* PbHg3Se2Te2 [Cm]: MACE-MPA-0 (machine-learned potential) (remark: without LO-TO splitting) ω_max(Γ) 128 cm-1
* InTe [P63/mmc]: DFT (LDA) (remark: without LO-TO splitting) ω_max(Γ) 210 cm-1
* ZrTaSi4 [F222]: PET-OMAD-S (machine-learned potential) (remark: without LO-TO splitting) ω_max(Γ) 403 cm-1
* Cu2O [Pn-3m]: rigid-ion Morse (force field) (remark: without LO-TO splitting) ω_max(Γ) 706 cm-1 [expt.: highest zone-centre phonon = 79 meV (Γ4- (Γ15-) mode)]
* Li₂FeO₃ [Cmc2₁]: PET-OMat-S (machine-learned potential) (remark: without LO-TO splitting) ω_max(Γ) 654 cm-1
* WNbMo₂ [P2/m]: PET-OMAD-S (machine-learned potential) (remark: without LO-TO splitting) ω_max(Γ) 250 cm-1
* InAl2 [P-3m1]: SevenNet-l3i5 (machine-learned potential) (remark: doubtful: it relaxed to a cell whose proportions differ from the given one's by over 8%; without LO-TO splitting) ω_max(Γ) 221 cm-1
* perovskite KTaO₃, -3% biaxial strain in the (001) plane, other dimensions held: DFT-PBEsol (remark: without LO-TO splitting) ω_max(Γ) 654 cm-1 [expt.: unstrained KTaO3 (Pm-3m): highest zone-centre phonon = 543 cm⁻¹ (powder, 300 K, infrared reflectivity)]
* Ga₁₃Ge₂ [R3̄m]: DFT-PBE (remark: without LO-TO splitting) ω_max(Γ) 269 cm-1
* Sr₂ZrTiO₆ [Amm2]: MACE-MPA-0 (machine-learned potential) (remark: without LO-TO splitting) ω_max(Γ) 770 cm-1
* anhydrite (CaSO4) [Cmcm], -0.8% biaxial strain in the (001) plane: DFT-PBEsol (remark: without LO-TO splitting) ω_max(Γ) 1110 cm-1 [expt.: unstrained CaSO4 (Cmcm): highest zone-centre phonon = 1160 cm⁻¹ (Raman)]
* zinc-blende ZnS [F4̄3m], +2% biaxial strain in the (001) plane: DFT-PBEsol (remark: without LO-TO splitting) ω_max(Γ) 274 cm-1 [expt.: unstrained ZnS (F-43m): highest zone-centre phonon = 276.9 cm⁻¹ (inelastic neutron scattering at room temperature)]
* Li₂PdIn [F4̄3m], on the lattice of Li2PdAl: MACE-MPA-0 (machine-learned potential) (remark: without LO-TO splitting) ω_max(Γ) 429 cm-1
* GaAlP₂ [P3m1]: PET-OMAD-S (machine-learned potential) (remark: without LO-TO splitting) ω_max(Γ) 436 cm-1
* Ag₃Sn [Pm3̄m], on the lattice of Pt3Sn: MACE-MPA-0 (machine-learned potential) (remark: without LO-TO splitting) ω_max(Γ) 195 cm-1
* rock-salt TiN [Fm3̄m], +1.5% uniaxial strain along [111], other dimensions held: GFN1-xTB (tight binding) (remark: without LO-TO splitting) ω_max(Γ) 270 cm-1
* B2 RuAl, -1.2% biaxial strain in the (001) plane: DFT (r2SCAN) (remark: without LO-TO splitting) ω_max(Γ) 336 cm-1
* HfZrN₂ [P4/mmm], +1.6% biaxial strain in the (001) plane: DFT (r2SCAN) (remark: without LO-TO splitting) ω_max(Γ) 530 cm-1
* Rb₂ClBr [P4/mmm], +1.5% biaxial strain in the (001) plane: DFT-PBE (remark: without LO-TO splitting) ω_max(Γ) 117 cm-1
* Ga₂PAs [P4̄m2], on the lattice of In2PAs: DFT-PBE (remark: without LO-TO splitting) ω_max(Γ) 238 cm-1
* Pt2CoNi [P2/m]: SevenNet-l3i5 (machine-learned potential) (remark: without LO-TO splitting) ω_max(Γ) 269 cm-1
* SnSiO₄ [Pnc2]: rigid-ion Morse (force field) (remark: doubtful: it relaxed to a cell whose proportions differ from the given one's by over 8%; without LO-TO splitting) ω_max(Γ) 957 cm-1
* Cu₂AlGaO₄ [P3̄m1]: DFT-PBE (remark: without LO-TO splitting) ω_max(Γ) 747 cm-1
* InS, atomically thin sheet: optB88-vdW (remark: without LO-TO splitting) ω_max(Γ) 285 cm-1
* NiMoP₂ [P6₃/mmc]: DFT-PBE (remark: without LO-TO splitting) ω_max(Γ) 382 cm-1
* HgZnSTe [R3m], at 2 GPa: DFT (LDA) (remark: without LO-TO splitting) ω_max(Γ) 343 cm-1
* CdSiN₂ [R3m]: MACE-MPA-0 (machine-learned potential) (remark: without LO-TO splitting) ω_max(Γ) 979 cm-1
* NaLiTa₂O₄ [P3̄m1]: DFT-PBE (remark: without LO-TO splitting) ω_max(Γ) 651 cm-1
* GaAlNP [P3m1], -1% biaxial strain in the (0001) plane: DFT (LDA) (remark: without LO-TO splitting) ω_max(Γ) 558 cm-1
* HfSnS₄ [Imma]: DFT-PBEsol (remark: without LO-TO splitting) ω_max(Γ) 327 cm-1
* CoI₂, atomically thin sheet: PET-OMat-S (machine-learned potential) (remark: without LO-TO splitting) ω_max(Γ) 188 cm-1
* Ge2Sc2Te5 [Cm]: PET-OMat-S (machine-learned potential) (remark: without LO-TO splitting) ω_max(Γ) 208 cm-1